Calculated properties

SnO2 (space group P3221) / PBEsol / atomic volume: 16.4 A^3/atom; vs measured: SnO2 (P42/mnm): volume 11.91 Å³/atom (diffraction)
body-centered cubic elemental magnesium / LDA / atomic volume: 21.7 A^3/atom; vs measured: Mg (P63/mmc): volume 23.79 Å³/atom (diffraction)
Nb2Mo3 (space group I4/mmm) / PBEsol / atomic volume: 16.1 A^3/atom
TaNbMoCo9 (space group R3m) / PBEsol / atomic volume: 11.4 A^3/atom
NaLaHf2O6 (space group I-42m) / r2SCAN / atomic volume: 13.2 A^3/atom
L10 CuPd / PET-OMAD-S (machine-learned potential) / atomic volume: 13.0 A^3/atom; vs measured: CuPd (Pm-3m): volume 13.34 Å³/atom (diffraction)
InGaSeTe (space group P3m1) / LDA / atomic volume: 28.1 A^3/atom
monoclinic trinickel tetraselenide / SevenNet-l3i5 (machine-learned potential) / atomic volume: 16.8 A^3/atom; vs measured: volume 16.79 Å³/atom (diffraction)
B1 scandium monoantimonide / PET-MAD-S 1.6 (machine-learned potential) / atomic volume: 25.6 A^3/atom; vs measured: volume 25.05 Å³/atom (diffraction)
NiCu2Au (space group P2/m) / PET-OMat-S (machine-learned potential) / atomic volume: 13.2 A^3/atom
Zn5S4Se (space group Imm2) / PBE / atomic volume: 21.2 A^3/atom
MgSb2 (space group P21/m) / PBEsol / atomic volume: 25.9 A^3/atom
Ti2TaWN2 (space group P4mm) / PET-MAD-S 1.6 (machine-learned potential) / atomic volume: 12.2 A^3/atom
Ga2SeS (space group R3m) / PBE+D3(BJ) / atomic volume: 23.0 A^3/atom
Ni2CuSn (space group Ama2) / PBEsol / atomic volume: 12.8 A^3/atom; vs measured: Ni2CuSn (Fm-3m): volume 13.05 Å³/atom (diffraction)
AlSb (space group F-43m) / PET-OMat-S (machine-learned potential) / atomic volume: 30.2 A^3/atom; vs measured: volume 28.86 Å³/atom (diffraction)
Zr2Au (space group I4/mmm) / r2SCAN / atomic volume: 21.1 A^3/atom; vs measured: volume 20.52 Å³/atom (diffraction)
GeSiO4 (space group P21) / SevenNet-0 (machine-learned potential) / atomic volume: 15.5 A^3/atom
Bi2S3 (bismuth sulphide) (space group C2/m) / r²SCAN+D4 / atomic volume: 26.4 A^3/atom; vs measured: Bi2S3 (Pnma): volume 24.91 Å³/atom (diffraction)
CoAl7 (space group C2/m) / PET-OMat-S (machine-learned potential) / atomic volume: 15.1 A^3/atom
SnSb2Te4 (space group R-3m) / optB88-vdW / atomic volume: 34.7 A^3/atom; vs measured: volume 31.94 Å³/atom (diffraction)
K3P (tripotassium phosphide) (space group P63/mmc) / PET-OMat-S (machine-learned potential) / atomic volume: 36.3 A^3/atom
Mg2Zn2SnGe3O12 (space group R3) / PBE / atomic volume: 10.6 A^3/atom
VC (vanadium(IV) carbide) (space group Immm) / PET-OMat-S (machine-learned potential) / atomic volume: 9.0 A^3/atom; vs measured: VC (Fm-3m): volume 9.14 Å³/atom (diffraction)
GaAlN2 (space group R-3m) / PBE / atomic volume: 9.1 A^3/atom
AgAuCu2Al8 (space group C222) / PBEsol / atomic volume: 16.0 A^3/atom
TiNbAlC (space group P-3m1) / PET-OMat-S (machine-learned potential) / atomic volume: 14.4 A^3/atom
tetragonal germanium(IV) oxide / PBEsol / atomic volume: 9.4 A^3/atom; vs measured: volume 9.21 Å³/atom (diffraction)
GaAl2PAs2 (space group I-4m2) / PBE / atomic volume: 22.7 A^3/atom
Hf4ZrC5 (space group Immm) / PBEsol / atomic volume: 12.3 A^3/atom
Li2AlInW4O16 (space group C2) / PBE / atomic volume: 11.3 A^3/atom
WMoSe4 (space group P-6m2) / LDA+SOC / atomic volume: 19.5 A^3/atom